{"compound": "NiPt", "space_group": "R-3m", "measured": "Ni0.5Pt0.5 (alloy, Fm-3m): ordered moment 0.28 μB (for Ni, magnetic diffuse neutron scattering)", "method": "r²SCAN", "mean density of states in a window of roughly ±0.2 eV centred on E_F [states/eV per atom]": 0.648, "⟨v_F⟩ [10⁵ m/s]": 5.435, "electron spin polarization in an energy window around E_F [%]": -47.66, "largest local magnetic moment (spin contribution) [Bohr magnetons]": 0.943}
{"compound": "C₃Ge₂", "space_group": "R3m", "system": "(0001) biaxial strain, ε = -1.5%", "method": "GFN1-xTB (tight binding)", "mean density of states in a window of roughly ±0.2 eV centred on E_F [states/eV per atom]": 0.133}
{"compound": "B₂CoFe₂Ni", "space_group": "Fmm2", "system": "(001) biaxial strain, ε = +1.5%", "method": "revPBE", "mean density of states in a window of roughly ±0.2 eV centred on E_F [states/eV per atom]": 0.921, "electron spin polarization in an energy window around E_F [%]": -38.79, "largest local magnetic moment (spin contribution) [Bohr magnetons]": 1.861}
{"compound": "NbScSi", "space_group": "Fmmm", "system": "under +0.75% shear between [001] and [010]", "method": "PBEsol", "mean density of states in a window of roughly ±0.2 eV centred on E_F [states/eV per atom]": 0.601, "strain energy E_s [meV/atom]": 0.218, "shearing stress [GPa]": 0.538}
{"compound": "O₄TiV", "space_group": "I-4m2", "system": "(110) biaxial strain, ε = +2.25%", "method": "PBE", "mean density of states in a window of roughly ±0.2 eV centred on E_F [states/eV per atom]": 0.523, "electron spin polarization in an energy window around E_F [%]": 96.65, "largest local magnetic moment (spin contribution) [Bohr magnetons]": 0.971}
{"compound": "CuGe₂Ir", "space_group": "Pnnm", "method": "r²SCAN", "mean density of states in a window of roughly ±0.2 eV centred on E_F [states/eV per atom]": 0.332}
{"compound": "O₆PbRuSr₂", "space_group": "P4/mmm", "method": "LDA", "mean density of states in a window of roughly ±0.2 eV centred on E_F [states/eV per atom]": 0.423, "electron spin polarization in an energy window around E_F [%]": -31.70, "largest local magnetic moment (spin contribution) [Bohr magnetons]": 1.077}
{"compound": "PrOCl", "space_group": "P4/nmm", "system": "-1.5% biaxial strain in the (001) plane", "method": "PBE", "mean density of states in a window of roughly ±0.2 eV centred on E_F [states/eV per atom]": 3.740, "electron spin polarization in an energy window around E_F [%]": 100, "largest local magnetic moment (spin contribution) [Bohr magnetons]": 1.947}
{"compound": "BGaMn₂", "space_group": "Pmn2₁", "method": "LDA (VWN)", "mean density of states in a window of roughly ±0.2 eV centred on E_F [states/eV per atom]": 0.764, "electron spin polarization in an energy window around E_F [%]": 0.45, "largest local magnetic moment (spin contribution) [Bohr magnetons]": 2.014}
{"compound": "CRuS", "space_group": "Pmn2₁", "method": "PBE", "mean density of states in a window of roughly ±0.2 eV centred on E_F [states/eV per atom]": 0.218}
{"compound": "FeNiPdPt", "space_group": "Pmmm", "system": "-3.6% (001) biaxial strain, out-of-plane dimension fixed", "method": "LDA (VWN)", "mean density of states in a window of roughly ±0.2 eV centred on E_F [states/eV per atom]": 0.934, "⟨v_F⟩ [10⁵ m/s]": 2.886, "electron spin polarization in an energy window around E_F [%]": -56.13, "largest local magnetic moment (spin contribution) [Bohr magnetons]": 3.010}
{"compound": "α-PtTi", "system": "at the lattice parameters of MoPt", "method": "PBE", "mean density of states in a window of roughly ±0.2 eV centred on E_F [states/eV per atom]": 0.973, "⟨v_F⟩ [10⁵ m/s]": 3.381}